formula; symmetry; system; functional; remark; result; observed
Sc2Cd3SnO8; Cm; -; PBEsol; -; volume 13.8 Å³ per atom; -
Sc2CrRh5B2 (scandium chromium rhodium boride); P4/mbm, No. 127; -; PBE; -; largest spin moment on one atom 2.620 μB; -
VSeTe; -; 2D sheet, uniaxially strained by +3% along a shortest lattice vector; PBE; doubtful: the gap is so narrow that the bands may be inverted; mean electron mass 0.44 electron masses; -
ordered Si0.5Ge0.5; P63/mmc, No. 194; -; LDA; -; bulk modulus 86 GPa; -
cubic CdF2; -; -; PBEsol; -; volume 13.2 Å³ per atom; volume 13.03 Å³/atom (diffraction)
Sn2PbSi5 (tin lead silicide); Cmm2, No. 35; -; PBEsol; -; energy of formation 0.23 eV per atom; -
ordered Sn0.25Si0.75; R3, No. 146; at the lattice parameters of GeSi3; PBE; -; "mean distance to the nearest neighbour 2.341 Å; mean distance from the Sn site to its 4 nearest neighbours 2.539 Å"; -
ScVTe10 (scandium vanadium telluride); -; 2D sheet; PBE; -; "density of states within about 0.2 eV of the Fermi level 0.383 states/eV per atom; spin polarisation near the Fermi level 34.42 %; largest spin moment on one atom 1.129 μB"; -
Si5C7; Amm2, No. 38; at 1 GPa; r²SCAN+rVV10; -; "lattice constant a 6.600 Å; lattice constant b 2.845 Å; lattice constant c 16.43 Å; density 2.417 g/cm³; mean distance to the nearest neighbour 1.604 Å; shortest distance from C to its first shell of neighbours 1.453 Å"; -
LiY6Ag intermetallic; P-6m2, No. 187; -; r2SCAN; -; density of states within about 0.2 eV of the Fermi level 1.259 states/eV per atom; -
BaAg2SnS4; I222; +1% biaxial strain in the (001) plane; WC; -; mean electron mass 0.29 electron masses; -
Au2CuSn3 intermetallic; R-3c, No. 167; -; RPBE; -; theoretical band gap 0.00 eV; -
SiO2; Cmce; +1.5% uniaxial strain along [010], other dimensions held; PBEsol; -; "energy relative to the unstrained cell 0.731 meV/atom; uniaxial stress, positive in tension 1.003 GPa"; -
BaSrTa2O6 (barium strontium tantalum oxide); Amm2, No. 38; at 8 GPa; PBE; -; volume 13.0 Å³ per atom; -
Ba2BiPbN6 (barium bismuth lead nitride); C2/m, No. 12; at the lattice parameters of Ba2BiPbO6; r2SCAN; doubtful; density of states within about 0.2 eV of the Fermi level 1.082 states/eV per atom; -
FeNi3B2; Fmm2; +1% uniaxial strain along [010]; PBEsol; not the ground state; "lattice constant a 4.155 Å; lattice constant b 7.101 Å; lattice constant c 6.978 Å; density 8.182 g/cm³; mean distance to the nearest neighbour 2.108 Å; shortest distance from B to its first shell of neighbours 2.077 Å"; -
wurtzite ZnS; -; under biaxial strain of -2.4% in the (0001) plane; PBEsol; -; volume 18.6 Å³ per atom; unstrained ZnS (P63mc): volume 19.81 Å³/atom (diffraction)
NaCl (sodium chloride); P63mc, No. 186; at the lattice parameters of AgCl; PBE; -; "mean distance to the nearest neighbour 2.617 Å; mean distance from the Na site to its 4 nearest neighbours 2.622 Å"; -
WSSe; -; 2D sheet; HSE03; -; theoretical band gap 0.00 eV; -
KCaCO3F; P-6m2, No. 187; under biaxial strain of -2% in the (0001) plane; PBE; -; theoretical band gap 4.40 eV; -
TiSiO4; C2; on the lattice of SnSiO4; PBEsol0; -; theoretical smallest direct gap 6.426 eV; -
Ta2CrN3 (tantalum chromium nitride); P-62m, No. 189; at 3 GPa; LAK; -; "density of states within about 0.2 eV of the Fermi level 0.229 states/eV per atom; spin polarisation near the Fermi level 54.87 %; largest spin moment on one atom 2.184 μB"; -
TaMnCoAl; F-43m; -; r2SCAN; -; mean electron mass 1.03 electron masses; -
vacancy-ordered double perovskite Cs2TeCl6; Fm-3m; -1.5% uniaxial strain along [110]; PET-MAD-S 1.6 (machine-learned potential); -; volume 32.3 Å³ per atom; unstrained Cs2TeCl6 (Fm-3m): volume 31.65 Å³/atom (diffraction)
LiAgCO3; P1, No. 1; P1 ordering, 67% unlike pairs; MACE-MPA-0 (machine-learned potential); doubtful: it relaxed to a cell whose proportions differ from the given one's by over 8%; "shear modulus (Hill average) 11.65 GPa; Young's modulus (Hill average) 31.08 GPa; highest zone-centre vibration of the computed cell 1512 cm⁻¹; Poisson's ratio (Hill average) 0.333; longitudinal speed of sound in a polycrystal 3.593 km/s; transverse speed of sound in a polycrystal 1.796 km/s"; -
GaP (gallium phosphide); P-6m2, No. 187; -; PBE; -; "density 4.678 g/cm³; mean distance to the nearest neighbour 2.616 Å; lattice constant a 3.628 Å; lattice constant c 3.136 Å; shortest distance from Ga to another atom 2.616 Å"; GaP (cubic, F-43m): density 4.138 g/cm³ (300 K)
LaBiAl2O6 (lanthanum bismuth aluminum oxide); I-42m, No. 121; -; PBE+D3; -; theoretical band gap 2.52 eV; -
Al3SbAs2; P3m1, No. 156; -; r2SCAN; -; volume 25.0 Å³ per atom; -
ordered AlAs0.6Sb0.4; Imm2, No. 44; -; PBE+D4; doubtful: it includes the strain energy of another functional's geometry; energy of formation -0.25 eV per atom; -
Na2PtO2; Immm; +1% uniaxial strain along [001]; PBEsol; -; "energy relative to the unstrained cell 0.307 meV/atom; uniaxial stress, positive in tension 0.990 GPa"; -
Na6Cl5I; Cmmm, No. 65; under biaxial strain of +1.5% in the (001) plane; PBEsol; doubtful; hole mass (harmonic mean over directions) 1.287 m_e; -
Pb3Sn2S2Se3; R-3m, No. 166; under biaxial strain of +2% in the (10-10) plane; PBE; -; strain normal to the (10-10) plane -1.711 %; -